Mn3B4 (Immm) / WC / density of electronic states g(E) within roughly 0.4 eV on either side of the Fermi level: 0.587 states/eV per atom / electron spin polarization in an energy window around EF: 16.60 % / maximum atom-resolved spin moment: 1.844 Bohr magnetons [observed: ordered moment 0.44 μB (orthorhombic, for Mn, 4.2 K, Mn II site)]
Zn4Zr4CdMg3 (I4mm) / PBEsol / density of electronic states g(E) within roughly 0.4 eV on either side of the Fermi level: 0.553 states/eV per atom / highest zone-center phonon frequency of the computed cell: 268.7 cm⁻¹ / ΔE_mix vs. P4/nmm MgZrZn and P4/nmm CdZrZn: -17.25 meV per atom
CuPtBa2Sb2 (Amm2) / PBEsol / density of electronic states g(E) within roughly 0.4 eV on either side of the Fermi level: 0.446 states/eV per atom
AgIr2Mg3 (P4/mmm) / HSE06 / density of electronic states g(E) within roughly 0.4 eV on either side of the Fermi level: 0.252 states/eV per atom
Mg4Mn4Si3Ge (I4mm) / PBEsol (remark: not the ground state) / density of electronic states g(E) within roughly 0.4 eV on either side of the Fermi level: 0.547 states/eV per atom / electron spin polarization in an energy window around EF: -9.41 % / Hill-averaged shear modulus GH: 54.71 GPa / VRH-averaged elastic modulus E: 138.6 GPa / highest zone-center phonon frequency of the computed cell: 377.2 cm⁻¹ / maximum atom-resolved spin moment: 1.802 Bohr magnetons
GaAlTe2 (P4/mmm) / HISS / density of electronic states g(E) within roughly 0.4 eV on either side of the Fermi level: 0.325 states/eV per atom / highest zone-center phonon frequency of the computed cell: 144.8 cm⁻¹
ZnPd2Ti (I4/mmm) / optPBE-vdW / density of electronic states g(E) within roughly 0.4 eV on either side of the Fermi level: 0.833 states/eV per atom
Sn3Bi2As6 (R3m) / PBEsol / density of electronic states g(E) within roughly 0.4 eV on either side of the Fermi level: 0.281 states/eV per atom / Hill-averaged shear modulus GH: 31.67 GPa / VRH-averaged elastic modulus E: 80.08 GPa / C11: 105.5 GPa / C12: 23.99 GPa / C13: 44.62 GPa
Ag3CuRh (Cm) / PBEsol / density of electronic states g(E) within roughly 0.4 eV on either side of the Fermi level: 0.643 states/eV per atom / Hill-averaged shear modulus GH: 42.17 GPa / VRH-averaged elastic modulus E: 115.7 GPa / highest zone-center phonon frequency of the computed cell: 204.1 cm⁻¹ / ΔE_mix vs. I4/m RhCu4 and I4/m RhAg4: 54.21 meV per atom / VRH Poisson's ratio: 0.372
Ni3Co (P4/mmm) / r2SCAN / density of electronic states g(E) within roughly 0.4 eV on either side of the Fermi level: 1.023 states/eV per atom / electron spin polarization in an energy window around EF: -72.39 % / maximum atom-resolved spin moment: 1.962 Bohr magnetons [observed: Ni3Co (alloy, Fm-3m): ordered moment 1.9 μB (for Co, neutron diffuse scattering)]
ZnRu3SiGe (I4/mmm) / r2SCAN / density of electronic states g(E) within roughly 0.4 eV on either side of the Fermi level: 0.581 states/eV per atom / highest zone-center phonon frequency of the computed cell: 333.8 cm⁻¹
GaTiSb (P4/nmm) / OFR2 / density of electronic states g(E) within roughly 0.4 eV on either side of the Fermi level: 0.790 states/eV per atom
NiCo3Ta2 (R-3m) / r2SCAN / density of electronic states g(E) within roughly 0.4 eV on either side of the Fermi level: 1.242 states/eV per atom / highest zone-center phonon frequency of the computed cell: 388.0 cm⁻¹
InPtMg (F-43m) / r2SCAN / density of electronic states g(E) within roughly 0.4 eV on either side of the Fermi level: 0.413 states/eV per atom
HgMn5S2Te4 (P3m1) / LDA (remark: not the ground state) / density of electronic states g(E) within roughly 0.4 eV on either side of the Fermi level: 0.513 states/eV per atom / electron spin polarization in an energy window around EF: -71.70 % / maximum atom-resolved spin moment: 4.304 Bohr magnetons
Mo3TiSi2C6 (P3m1), +1.5% uniaxial deformation along [0001], cell otherwise fixed / LDA / density of electronic states g(E) within roughly 0.4 eV on either side of the Fermi level: 0.440 states/eV per atom
Si6GeCSn4 (C2), +2.4% biaxial strain in the (001) plane / r2SCAN / density of electronic states g(E) within roughly 0.4 eV on either side of the Fermi level: 0.114 states/eV per atom / strain energy: 10.40 meV per atom / average of the two in-plane principal stresses (tension taken as positive): 2.962 GPa
Ta4Zr4SiGe3 (Amm2) / HSE06 / density of electronic states g(E) within roughly 0.4 eV on either side of the Fermi level: 0.388 states/eV per atom
LaLuScMg3 (I4/mmm) / HISS / density of electronic states g(E) within roughly 0.4 eV on either side of the Fermi level: 0.790 states/eV per atom
Hg2Ca (C2/m) / optB88-vdW / density of electronic states g(E) within roughly 0.4 eV on either side of the Fermi level: 0.475 states/eV per atom
AgIrSc2 (Immm) / PBEsol / density of electronic states g(E) within roughly 0.4 eV on either side of the Fermi level: 0.624 states/eV per atom / highest zone-center phonon frequency of the computed cell: 273.3 cm⁻¹
RuMoVTiN2 (C2) / r2SCAN / density of electronic states g(E) within roughly 0.4 eV on either side of the Fermi level: 0.588 states/eV per atom / highest zone-center phonon frequency of the computed cell: 677.4 cm⁻¹ / ΔE_mix vs. Imm2 Ti2MoRuN2 and Imm2 V2MoRuN2: -6.185 meV per atom
Hf8In (I4/mmm) / r2SCAN-L / density of electronic states g(E) within roughly 0.4 eV on either side of the Fermi level: 1.010 states/eV per atom
Ta2Nb3VC6 (P3m1) / HSEsol / density of electronic states g(E) within roughly 0.4 eV on either side of the Fermi level: 0.304 states/eV per atom